Calculated properties

Calculations on LuGaO3 (P63cm) with r2SCAN yield a BTE-calculated LTC along the a axis at room temperature using r2SCAN of 14.18 W/m-K, a r2SCAN lattice thermal conductivity κL in the b direction at room temperature from the phonon Boltzmann equation of 14.18 W/m-K, a r2SCAN BTE lattice thermal conductivity along c at room temperature of 17.03 W/m-K, a phonon mean free path at 50% cumulative lattice thermal conductivity at room temperature (BTE, r2SCAN) of 142.7 nm, a Tr(κL)/3 of the isotopically pure material at room temperature (BTE, r2SCAN functional) of 15.31 W/m-K and a r2SCAN BTE 4ph share of heat-carrying phonon scattering at room temperature of 3.5 %.
Calculations on olivine iron silicon sulfide with Boltzmann equation in r2SCAN yield a coherence fraction κC/(κP + κC) at room temperature from r2SCAN BTE calculations of 9.82 % and an average phonon linewidth-to-frequency ratio at room temperature from the Boltzmann transport equation with r2SCAN of 2.30 %.
With r2SCANh, we obtain for rhombohedral LaPaTe4 (R-3m) a calculated band gap of 1.55 eV.
Calculations on trigonal Pb2Sb2Te4S (P-3m1) (temperature: 600, bands: hse06, doping: 19) with Boltzmann transport in two models of scattering (r2SCAN's bands fitted to HSE06's, without spin-orbit coupling) yield a dual-sign Seebeck coefficient at 600 K of 0.0 uV/K.
Calculations on monoclinic AuAsS (P21/m) with HSE06+D3 yield a net spin moment of 0.00 Bohr magnetons per atom.
With r2SCAN, we obtain for tetragonal BiSc2O2 (I4/mmm) a volume of 17.1 Å³/atom.
Calculations on a (201)-oriented surface of tetragonal BaAgO2 (P4/mmm) with r2SCAN yield a vacuum work function of 3.85 eV.
With r2SCAN, we obtain for tetragonal LaMg8Al4 (I4/mmm) a current spin polarization (I_maj − I_min)/(I_maj + I_min) of 0.00 %, a minimum plasma energy ħω_p over all directions of 3.90 eV, a largest principal value of the plasma frequency tensor of 6.10 eV, a ρλ of 15.8 10⁻¹⁶ Ω m², a ρ × λ (best axis) of 10.3 10⁻¹⁶ Ω m² and a ρ × λ (worst-case axis) of 21.5 10⁻¹⁶ Ω m².
With r2SCAN, we obtain for monoclinic Nb2O2(S2O5)(SO3)2 (Pc) a volume of 14.2 Å³/atom.
With r2SCAN, we obtain for cubic MgAl2S4 (magnesium thioaluminate) (Fd-3m) a volume of 18.8 Å³/atom. Experiment gives MgAl2S4 (Pnma) a volume of 19.10 Å³/atom (diffraction).
With r2SCAN, we obtain for a (110)-oriented surface of tetragonal W3Mo4 (I4/mmm) a vacuum work function of 4.64 eV.
Calculations on tetragonal YAgIn2 (I4/mmm) with r2SCAN yield a ΔHf of -0.47 eV atom⁻¹.
Calculations on a (311)-oriented surface of orthorhombic MgTa2O6 (magnesium tantalate) (Pbcn) with r2SCAN yield a surface energy σ of 1.23 J/m².
Calculations on tetragonal ThFe2Ge2 (I4/mmm) with r2SCAN yield a ΔHf of -0.42 eV atom⁻¹.
Calculations on orthorhombic Cd2ZnS3 (Imm2) (start: r²SCAN, carriers: holes) with G0W0 from r2SCAN yield a G₀W₀ quasiparticle hole mass in the direction of smallest mass of 0.42 m0, a G₀W₀ quasiparticle hole mass in the direction of largest mass of 1.84 m0, a G0W0 hole density-of-states effective mass of 1.06 m0, an assured DOS mass md* for holes from G₀W₀ of 1.06 m0, a Nv*K* (holes, G_0W_0) of 1.7 and an assured p-type complexity factor calculated with G0W0 of 1.7.
With r2SCAN+rVV10, we obtain for a (112)-oriented surface of tetragonal InSn2I5 (I4/mcm) a surface energy σ of 0.22 J/m².
With r2SCAN, we obtain for tetragonal Mg2PbSiP4 (I-4) a lattice thermal conductivity along the most conductive direction at room temperature (BTE, r2SCAN) of 12.96 W/m-K.
Calculations on a (210)-oriented surface of tetragonal Nb3Al2 (P4/mbm) with r2SCAN yield a surface energy σ of 2.47 J/m².
With Meep, on r2SCAN, we obtain for L12 MgPt3 a WGP extinction ratio at 365 nm of 25.2 dB and a wire-grid transmittance T at λ = 365 nm of 68 %.
With r2SCAN, we obtain for tetragonal ZnIn2SnSb4 (I-42m) a net spin moment of 0.00 Bohr magnetons per atom.
With r2SCAN, we obtain for monoclinic SbCl2F (P21/c) a compression modulus of 7 GPa.
Calculations on tetragonal Zr3GeO8 (I-42m) with Boltzmann equation in r2SCAN yield a coherence fraction κC/(κP + κC) at 600 K from r2SCAN BTE calculations of 29.44 %, a lattice thermal conductivity anisotropy ratio κ_max/κ_min at 600 K (BTE, r2SCAN) of 1.19, a lattice thermal conductivity along the least conductive direction at 600 K (BTE, r2SCAN) of 2.34 W/m-K, an average phonon linewidth-to-frequency ratio at 600 K from the Boltzmann transport equation with r2SCAN of 4.90 % and a mean phonon thermal conductivity at 600 K calculated with the r2SCAN functional of 2.64 W/m-K.
Calculations on cubic LuIr7 (Fm-3m) with r2SCAN, for the best-conducting or the mean polarisation yield a lowest plasmon energy for the most conductive or the average polarisation of 14.08 eV.
Calculations on rhombohedral Bi4Ru6O19 (R3) (treated as non-magnetic) with r2SCAN yield a ΔHf of -1.13 eV atom⁻¹.
With r2SCAN, we obtain for diamond cubic silicon (Fd-3m) a modulus of rigidity (G) of 69 GPa and a tensile modulus of 166 GPa. In experiments on it, the shear modulus is 64.1 GPa and the Young's modulus is 165 GPa (single crystal, whisker).
Calculations on rhombohedral TiNb3O6 (R-3) with perturbation theory (r2SCAN+U) yield a high-frequency dielectric constant used as input to AMSET of 9.0.
Calculations on a (21-34)-oriented surface of rhombohedral NaInSe2 (R-3m) with r2SCAN yield a surface energy σ of 0.37 J/m².
With r2SCAN, we obtain for the (010) surface of Sr2CuGeSi2 (Fmmm) a vacuum work function of 2.23 eV.
With HSE06, we obtain for Cu2CdSiSeS3 (Pmn21) a calculated band gap of 2.08 eV.
Calculations on tetragonal Al2CS (I-42d) with derived from AMSET without the carriers' screening of phonons (r2SCAN's bands fitted to HSE06's, with spin-orbit coupling), and from the phonons' Boltzmann equation (r2SCAN+rVV10) yield a peak p-type ZT at 900 K with the lattice thermal conductivity scaled from 300 K of 0.115.
With r2SCAN, we obtain for monoclinic LiP (lithium monophosphide) (P21/c) a modulus of rigidity (G) of 29 GPa and a tensile modulus of 70 GPa.
Calculations on Rb2SiS3 (C2/m) with r2SCAN yield a compression modulus of 18 GPa.